Computed values

[WC] sellaite (magnesium difluoride), starting from the rutile prototype: V/N = 11.2 A^3/atom; vs measured: volume = 10.88 Å³/atom (diffraction)
[PBEsol] Ti2Zn2NiCuAl2 [#115]: V/N = 13.6 A^3/atom
[PBEsol+DMFT] Ti2W2C3 [#12]: calculated band gap = 0.00 eV
[optB88-vdW] dimercury diiodide [#67]: density of states within about 0.2 eV of the Fermi energy = 0.956 states/eV per atom, ⟨v_F⟩ = 2.743 10⁵ m/s
[PET-OMat-S (machine-learned potential)] Mg4NiRh [#65], -1% biaxial strain parallel to (010): lowest zone-center optical phonon frequency (negative if imaginary) = 121.6 cm⁻¹
[PET-OMat-S (machine-learned potential)] MoCr8 [#139]: E_form = 0.04 eV/atom
[r2SCAN] dinickel silicide [#59], fixed Ni2Ge cell: ⟨d_NN⟩ = 2.318 angstrom, ⟨d_NN⟩ (Si site, 11-fold coordination) = 2.514 angstrom
[HSE03] CaZnAsN [#129]: V/N = 17.5 A^3/atom
[r2SCAN+rVV10] 1T-titanium(IV) selenide: density of states within about 0.4 eV of the Fermi energy = 0.295 states/eV per atom
[LDA] sodium carbodiimide [#12]: V/N = 12.0 A^3/atom
[HSE06] AlBN2 [#26], pressure: 4 GPa: calculated minimum direct band gap = 6.170 eV
[MACE-MPA-0 (machine-learned potential)] SrPtAuZn [#160] (remark: without LO-TO splitting): highest phonon wavenumber at q = 0 (without LO–TO splitting) = 169 cm⁻¹
[PBEsol] BeCdPo2 [Pmn21]: Hill shear modulus = 18.33 GPa, Young's modulus (Voigt–Reuss–Hill average) = 47.93 GPa, polycrystalline Poisson's ratio ν (Hill average) = 0.307, speed of sound (longitudinal, polycrystalline) = 2.987 km/s, transverse acoustic velocity v_T in polycrystalline form = 1.575 km/s
[rev-vdW-DF2] Li3Tl [Fm-3m]: density of states within about 0.2 eV of the Fermi energy = 0.392 states/eV per atom, ⟨v_F⟩ = 8.518 10⁵ m/s
[SevenNet-0 (machine-learned potential)] Ti2CN [#164]: V/N = 9.9 A^3/atom
[r2SCAN] CaZnSSe [#115]: electron effective mass = 0.24 m_0
[r2SCAN] Mg3Zn2O5 [R-3m], at 6 GPa: calculated minimum direct band gap = 3.866 eV
[HSE06] CoSnSi [#216] (remark: doubtful: it includes the strain energy of another functional's geometry): E_form = 0.08 eV/atom
[HSE06] HfTaC2 [#166]: calculated band gap = 0.00 eV
[PET-MAD-S 1.6 (machine-learned potential)] Mg2Cd3ZnS6 [#115] (remark: without LO-TO splitting): highest phonon wavenumber at q = 0 (without LO–TO splitting) = 404 cm⁻¹
[r2SCAN] Ti3VCr2N6 [#12]: mass per unit volume = 5.724 g/cm³, ⟨d_NN⟩ = 2.084 angstrom, a-axis length = 5.209 angstrom, unit cell dimension b = 8.979 angstrom, cell parameter along the c axis = 5.055 angstrom, lattice parameter β (conventional cell) = 110.1 degrees
[rVV10] As5P3 [#156]: density of states within about 0.4 eV of the Fermi energy = 0.160 states/eV per atom, Hill shear modulus = 19.02 GPa, Young's modulus (Voigt–Reuss–Hill average) = 47.08 GPa, maximum phonon frequency at Γ (simulation cell) = 373.0 cm⁻¹, mixing energy relative to P and As in the P-3m1 structure = 31.71 meV/atom, polycrystalline Poisson's ratio ν (Hill average) = 0.238
[HSE06] ZrTa2Mo [P4/mmm]: calculated band gap = 0.00 eV
[PET-MAD-S 1.6+D3(BJ) (machine-learned potential)] Sr2Ag2PAs [P-6m2], at 1 GPa (remark: without LO-TO splitting): highest phonon wavenumber at q = 0 (without LO–TO splitting) = 228 cm⁻¹